| Formula | Symmetry | System | Functional | Remark | Result | measured |
|---|---|---|---|---|---|---|
| cubic TiRh₃ | Pm3̄m | biaxially strained by +3.6% in the (110) plane | HSE12s | - | average Fermi velocity 5.737 10⁵ m/s | - |
| orthorhombic B₄PAsSb₂ | Amm2 | - | MACE-MPA-0 (machine-learned potential) | without LO-TO splitting | top zone-centre optical mode 508 cm⁻¹ | - |
| ordered ReSSe₀.₅Te₀.₅ | - | two-dimensional (2D) nanosheet | TASK | - | mean density of states in a window of roughly ±0.2 eV centred on E_F 0.308 states/eV per atom | - |
| orthorhombic Co₂PtPd | Pmmm | same cell size and shape as Co₂PtCu | LDA | - | orbital magnetic moment of the most magnetic element 0.064 Bohr magnetons | - |
| monoclinic K₃BP₂ | C2/c | - | MACE-MPA-0+D3(BJ) (machine-learned potential) | - | enthalpy of formation -0.4 eV/atom | - |
| N-Nb₂O₅ | C2/m | biaxially strained by -1% in the (001) plane | HISS | - | calculated direct band gap 4.415 eV; direction-averaged hole mass m_h (harmonic mean) 9.326 m₀; E_strained − E_unstrained 4.003 meV per atom; average of the two in-plane principal stresses (tension taken as positive) -4.693 GPa | unstrained Nb2O5 (orthorhombic, Pbam): band gap = 3.5 eV |
| MgCd3Se2Te2 | P3m1 | - | PET-MAD-S 1.6+D3(BJ) (machine-learned potential) | - | atomic volume 31 Å3/atom | - |
| monoclinic Ag₈Al | C2/m | - | TM | - | reflectivity R(λ = 589 nm) 90.43 %; refractive index n (λ = 589 nm) 0.382; imaginary part of the refractive index at 589 nm 3.748; refractive index n (λ = 193 nm) 0.995; imaginary part of the refractive index at 193 nm 1.321 | - |
| LaHfNbO6 | P312 | - | LDA | doubtful | direction-averaged hole mass m_h (harmonic mean) 1.944 m₀ | - |
| orthorhombic MgCd₂Zn₃Te₆ | Pmm2 | - | SCAN+rVV10 | - | direction-averaged hole mass m_h (harmonic mean) 0.267 m₀ | - |
| orthorhombic Cr₂C | Fddd | biaxially strained by -3% in the (001) plane | MACE-MPA-0 (machine-learned potential) | - | atomic volume 8 Å3/atom | - |
| C3S8 | P-1 | at 4.5 GPa | rev-vdW-DF2 | - | calculated band-gap energy 0.9 eV | - |
| cubic Rb₃CoH₆ | Fm3̄m | biaxially strained by +1.2% in the (111) plane | HSE06+BSE | - | median photon energy hν for optical transitions 7.256 eV | - |
| cubic BaPdZn₃ | Pm3̄m | at 4 GPa | WC | - | atomic volume 22 Å3/atom | - |
| orthorhombic Y₃GaSe₂ | Immm | at 6 GPa | r²SCAN | - | mean density of states in a window of roughly ±0.2 eV centred on E_F 0.191 states/eV per atom | - |
| orthorhombic Si₂CN₄ | Aea2 | - | r²SCAN | - | atomic volume 13 Å3/atom | - |
| rhombohedral Ta₄Ge₃P | R3̄m | - | PET-MAD-S 1.6 (machine-learned potential) | - | min. optical phonon freq. at Γ (imag. as negative) 49.26 cm⁻¹ | - |
| hexagonal W₂AlC | P6₃/mmc | under +2.25% shear between [112̄0] and [0001] | HSE06 | - | calculated band-gap energy 0.0 eV | - |
| tetragonal Pb₂FeTaO₆ | P4/mmm | biaxially strained by -1.2% in the (110) plane | r²SCAN | not the ground state | calculated band-gap energy 0.0 eV | - |
| In3Ga2As5 | I-4m2 | - | LDA | doubtful: it includes the strain energy of another functional's geometry | enthalpy of formation -0.3 eV/atom | - |
| La3NbO7 | Pnma | - | r²SCAN | - | enthalpy of formation -3.6 eV/atom | - |
| triclinic Ag₂CdBr₂I₂ | P1 | - | r²SCAN | - | polycrystalline transverse sound velocity 0.930 km s⁻¹; θ_D from the mean sound velocity 95.23 K | - |
| monoclinic ordered In₀.₅Ga₀.₅Sb₀.₅As₀.₅ | Pm | - | r²SCAN | - | enthalpy of formation -0.3 eV/atom | - |
| rhombohedral LaCuSTe | R3̄m | same cell size and shape as YCuSTe | HSE06 | - | calculated direct band gap 1.953 eV | - |
| hexagonal SrCu₃Al₂ | P6/mmm | - | HSE06 | - | mean density of states in a window of roughly ±0.2 eV centred on E_F 0.387 states/eV per atom | - |
| monoclinic NaMg₂AlSeS₃ | Cm | +2% biaxial strain parallel to (010), zero out-of-plane strain | r²SCAN | - | E_strained − E_unstrained 5.930 meV per atom; average of the two in-plane principal stresses (tension taken as positive) 2.017 GPa | - |
| orthorhombic YBO₂Se | Cmc2₁ | +1.2% strain applied along the [010] axis | SG4 | - | calculated band-gap energy 2.4 eV | unstrained YBO2Se (Cmc21): band gap = 3.45 eV (optical) |
| tetragonal Au₂PdIn | I4/mmm | - | MS1 | - | mean density of states in a window of roughly ±0.2 eV centred on E_F 0.352 states/eV per atom; average Fermi velocity 9.876 10⁵ m/s | - |
| Ga2TeSe | P-6m2 | - | r²SCAN+D3(BJ) | - | enthalpy of formation -0.5 eV/atom | - |
| monoclinic Fe₂Co₅Ni₅ | C2/m | biaxially strained by -1% in the (010) plane | PBEsol | - | unit cell dimension a 10.28 Å; length of lattice vector b 3.549 Å; c-axis length 7.663 Å; ρ 9.278 g cm⁻³; average nearest-neighbor distance ⟨d_NN⟩ 2.406 Å; d_min(Ni–first shell) 2.406 Å | - |
| CoRu7 | Fm-3m | - | r²SCAN | - | enthalpy of formation 0.2 eV/atom | - |
| rhombohedral InGaTi₅Sb₇ | R3m | - | PBEsol | - | enthalpy of formation 0.0 eV/atom | - |